DFT results

formula	symmetry	lab value	theory	result
Cs-Pt-Ag compound CsPtAg	P4/mmm, No. 123	-	r2SCAN	formation energy 0.56 eV/atom
thorium palladium germanide ThPd4Ge12	Im-3, No. 204	-	r2SCAN	density 7.93 g/cm³; cohesive energy 4.30 eV/atom; states at Fermi level 0.369 per eV per atom
In3Se3Cl	P3m1	-	HSE06+D3	net magnetic moment 0.00 μB/atom
lithium rhenate(VII)	I4_1/a, No. 88	-	r²SCAN, of the electrons alone	refractive index 1.745; birefringence 0.059
mercury oxide	C2/c, No. 15	HgO (Pnma): band gap = 2.2 eV (at an unstated temperature)	HSE06	calculated band gap 2.48 eV
P4O7S	Pmn21	-	r²SCAN+rVV10	formation energy -1.72 eV/atom
niobium(IV) chloride	C2/m, No. 12	-	AMSET (r²SCAN's bands fitted to HSE06's, with spin-orbit coupling)	Seebeck coefficient with 10¹⁹ holes per cm³ at 300 K by AMSET 590 μV/K; rate at which polar phonons scatter holes in the pure crystal at 300 K 154.2 per ps
KTcO3	Pm-3m	-	PBEsol	spin polarisation of the current, negative for the minority spin 0.0 %
In2TeSe2	R3m, No. 160	-	r²SCAN+rVV10	density 5.87 g/cm³; energy above competing phases 47 meV/atom; cohesive energy 3.18 eV/atom
thallium radium tantalum oxide TlRa2TaO6	Fm-3m, No. 225	-	r2SCAN	density 10.04 g/cm³; energy above competing phases -59 meV/atom; cohesive energy 5.61 eV/atom
calcium hafnium nitride CaHf4N5	R-3m, No. 166	-	r2SCAN	calculated band gap 0.00 eV
calcium thorium tin arsenide Ca2ThSn2As4	P-3m1, No. 164	-	HSE06	calculated band gap 0.00 eV
LaHfSbO6	P312	-	HSE06	formation energy -2.80 eV/atom
BaGeN2	Cmce, No. 64	-	an optimally tuned hybrid with spin-orbit coupling	calculated band gap 3.61 eV
ordered TeI0.5Cl0.5	C2/m, No. 12	-	a calculation of effective masses (r²SCAN on HSE06+D3's structure, without spin-orbit coupling)	hole mass in the lightest direction 0.42 mₑ; hole mass in the heaviest direction 3.14 mₑ; holes' distance to the next band at their edge 0.10 eV; electrons' least distance to the next band, among the states near their edge 0.36 eV; holes' least distance to the next band, among the states near their edge 0.01 eV; mean mass of the heavier carrier in r2SCAN 0.84 mₑ
wurtzite lithium bromide	P6_3mc, No. 186	LiBr (Fm-3m): cohesive energy = 3.25 eV per atom (from formation heats); LiBr (rock-salt, Fm-3m): density = 3.46 g/cm³	r2SCAN	density 2.88 g/cm³; energy above competing phases -922 meV/atom; cohesive energy 3.20 eV/atom
ordered Cs2K0.5Li0.5GaF6	R-3m, No. 166	-	HSE06	calculated least direct gap 8.69 eV
Rb2O2	Immm	-	DD-r²SCANH with spin-orbit coupling	calculated band gap 5.58 eV
Ta2BBr2	P-3m1	-	r²SCAN+rVV10	difference between the highest and the lowest plasma frequency 4.25 eV
Pb2TeO5	C2/c, No. 15	volume = 14.66 Å³/atom (diffraction)	r2SCAN	volume 14.8 Å³/atom
cadmium silicon diphosphide chalcopyrite	-	-	G0W0@r²SCAN (with r²SCAN's spin-orbit coupling added)	calculated least direct gap by G0W0 with spin-orbit coupling 2.15 eV; calculated excess of the least direct gap over the band gap by G0W0 with spin-orbit coupling 0.00 eV
barium thorium manganese antimonide Ba2ThMn2Sb4	C2/m, No. 12	-	r2SCAN	mean electron effective mass 0.33 m_e
strontium magnesium arsenide Sr2Mg7As6	R-3, No. 148	-	r2SCAN	density 3.69 g/cm³; energy above competing phases 35 meV/atom; cohesive energy 3.19 eV/atom
lanthanum iridium germanide LaIrGe	I4_1md, No. 109	-	PBEsol with the coupling to phonons	Sommerfeld coefficient γ 5.73 mJ/(mol K²)